[r²SCAN] CaRhGeSi2 (space group I4mm): V/N = 17.8 Å^3/atom
[HSE06] RaMn2O3 (space group No. 12), neutral oxygen self-interstitial, 36-atom cell: computed largest energy gap near the Fermi level = 2.252 eV, computed gap between the highest occupied and lowest unoccupied levels = 2.252 eV, total spin moment per cell = 0.000 μ_B, max. atomic spin moment ms = 4.287 μ_B
[HSEsol] Ir6Al2B, (111)-oriented slab, about 9 Å thick (on the ordered crystal's own axes), with In for the outermost Al: computed energy gap = 0.00 eV
[HSE06] Sr2SnO4 (space group No. 64), germanium-on-tin substitution, 1 in 4: computed largest energy gap near the Fermi level = 4.601 eV, computed gap between the highest occupied and lowest unoccupied levels = 4.601 eV [measured: undoped Sr2SnO4 (Cmce): optical gap = 4.6 eV (roughly, at an unstated temperature, by optical absorption)]
[r2SCAN+D3(BJ)] TeAsI (space group No. 12), selenium-on-arsenic substitution, 1 in 12 (remark: doubtful): substitution energy E_sub = 0.92 eV
[PBEsol] NaICl2 (space group No. 194), (10-10) face, 15.2 Å film: electron affinity χ = 4.70 eV
[HSE06] AgCuCdSiS4 (space group No. 82), antimony-on-cadmium substitution, 1 in 4 (remark: doubtful: it includes the strain energy of another functional's geometry): substitution energy E_sub = 2.73 eV
[vdW-DF-cx] Sn3Ge2S2Se8 (space group P-3m1), P substituting for S, 1 in 6 (remark: doubtful: it includes the strain energy of another functional's geometry): substitution energy E_sub = 1.95 eV
[rev-vdW-DF2] NbTi3O8 (space group No. 25), neutral titanium monovacancy (site 3 of 3), 24-atom cell: DOS near EF (about ±0.4 eV) = 0.359 states/eV per atom
[PBEsol] CaMgSc4O8 (space group No. 160), silver-on-calcium substitution, 1 in 4: total spin moment per cell = 1 μ_B, max. atomic spin moment ms = 0.419 μ_B
[r²SCAN] ScCoFeSi2 (space group No. 119), osmium-on-iron substitution, 1 in 5: DOS near EF (about ±0.4 eV) = 0.510 states/eV per atom
[MS1] Ba3ZrFe2O9 (space group No. 164), potassium-on-barium substitution (site 2 of 2), 1 in 9 (remark: doubtful: the cells may differ in a second way, such as a distortion that only some of them made, so their differences needn't come from the stated change): max. atomic spin moment ms = 3.943 μ_B